First-principles data

We ran DFT (LDA) on Ge2N4Si (space group P2_1/m) ((001) plane strained biaxially by +1.5%) and found that its average volume per atom is 12 Å3/atom.

We ran GFN1-xTB (tight binding) on Al6P5N (space group P31m) (+1.2% biaxial strain in the (0001) plane) and found that its average volume per atom is 20 Å3/atom.

We ran CHGNet 0.3.0+D3(BJ) (machine-learned potential) on cubic BaZrO3 (space group Pm-3m) and found that its average volume per atom is 15 Å3/atom. In the lab, it shows a volume of 14.73 Å³/atom (diffraction).

When Mo5W (space group P4/mmm) (uniaxially strained by -0.8% along [001]) is calculated with DFT (LDA), the DOS within ~0.2 eV of EF is 0.564 states/eV per atom, the energy relative to the unstrained structure is 1.302 meV/atom and the uniaxial normal stress (compression negative) is -3.458 GPa.

We ran MACE-MPA-0 (machine-learned potential) on N12Ta5W5 (space group P321) and found that its wavenumber of the lowest-lying optical phonon at the Brillouin zone centre (negative if imaginary) is 48.07 cm^-1.

We ran DFT-PBEsol on KLiNb2Se4 (space group P-3m1) (uniaxially strained by +2% along [11-20]) and found that its calculated Eg (direct) is 1.256 eV.

We ran DFT-PBEsol on ordered Cd0.2Zn0.8S (space group R3m) ((0001) plane strained biaxially by +2.4%) and found that its ε⊥ (normal to the (0001) plane) is -1.585 %.

When fluorite-type silica is calculated with r2SCAN+D3(BJ), the calculated Eg (direct) is 2.660 eV. In experiments on SiO2 (P42/mnm), the optical gap is 8.75 eV (single crystal, 290 K, optical absorption threshold).

When Co3Ta (space group R-3m) ((0001) plane strained biaxially by -1.2%) is calculated with DFT-PBEsol, the ε⊥ (normal to the (0001) plane) is 0.756 %.

We ran PET-OMat-S (machine-learned potential) on Al3AsSb2 (space group P3m1) and found that its shear modulus (VRH average) is 30.29 GPa, its Hill Young's modulus EH is 76.28 GPa, its second-order elastic constant C11 is 95.29 GPa, its second-order elastic constant C12 is 35.90 GPa, its second-order elastic constant C13 is 24.70 GPa and its second-order elastic constant C33 is 114.4 GPa.

When CsMn2Na7O6 (space group C2/m) is calculated with PBE+U, the magnetization M is 0.0 μB per atom.

We ran HSE06@PBE on AlGaSe4Zn (space group I-4) (at a pressure of 1 GPa) and found that its calculated energy gap is 3.0 eV.

We ran PET-OMat-S (machine-learned potential) on Ag3Co3Sn2 (space group R-3m) and found that its bulk elastic modulus is 102 GPa.

When Ni2PtRuSi4 (space group Pm) is calculated with SevenNet-l3i5 (machine-learned potential), the average volume per atom is 13 Å3/atom.

When Sc3In3AlN7 (space group Cm) is calculated with DFT-PBEsol (remark: doubtful), the electron effective mass is 0.48 mₑ.

When Al2InO6Sc (space group P-3m1) (uniaxially strained by -2% along [11-20]) is calculated with SevenNet-0 (machine-learned potential), the energy relative to the unstrained structure is 2.654 meV/atom and the uniaxial normal stress (compression negative) is -3.886 GPa.

We ran PBE+D3 on SiC (space group Pmma) and found that its average volume per atom is 11 Å3/atom. When SiC (R3m) is measured, the volume is 10.36 Å³/atom (diffraction).

When MoNbW2 (space group P2/m) (+2% biaxial (001) strain at constant perpendicular cell length) is calculated with TPSS, the calculated energy gap is 0.0 eV.

When AgCdO4V (space group Pnma) (uniaxially strained by -3.6% along [001]) is calculated with LAK, the directionally averaged hole effective mass (harmonic mean) is 1.881 mₑ.

When Al3GaO8Zn2 (space group Cm) ((001) plane strained biaxially by -1.5%) is calculated with DFT-PBE, the longest Al bond length in the first coordination shell is 2.101 Å and the ε⊥ (normal to the (001) plane) is 1.746 %.

When CaCl2H2Rb2 (space group P4/mmm) is calculated with SevenNet-l3i5+D3(BJ) (machine-learned potential), the average volume per atom is 29 Å3/atom.

When CdPdAl2 (space group Fm-3m) is calculated with PET-OMAD-S (machine-learned potential) (remark: doubtful: the cell is unstable against strain in DFT), the second-order elastic constant C11 is 68.87 GPa, the second-order elastic constant C12 is 114.5 GPa and the second-order elastic constant C44 is 16.98 GPa.

We ran DFT (r2SCAN) on Lu2Pd2Sn (space group P4/mbm) (on the lattice of Lu2Pd2Pb) and found that its average nearest-neighbor distance ⟨dNN⟩ is 2.859 Å and its average distance from the Sn site to its 14 nearest neighbors is 3.313 Å.

When ZrTiO4 (space group Cmmm) (+1.6% biaxial strain in the (100) plane) is calculated with DFT-PBE, the wavenumber of the lowest-lying optical phonon at the Brillouin zone centre (negative if imaginary) is -264.2 cm^-1, the average high-frequency dielectric constant is 6.503 and the n_avg (long-wavelength limit, mean over directions) is 2.550. In the lab, ZrTiO4 (Pbcn) shows a refractive index of 2.2 (film, at 500 nm).